Simulation summary

| crystal | symmetry | functional | V/N [Å³ per atom] | lab value |
|---|---|---|---|---|
| cubic niobium-germanium | Pm-3m, No. 221 | PET-MAD-S 1.6 (machine-learned potential) | 17.2 | Nb3Ge (Pm-3n): volume 17.25 Å³/atom (diffraction) |
| Mo4B2SnGe | P-6m2 | r²SCAN | 14.3 | - |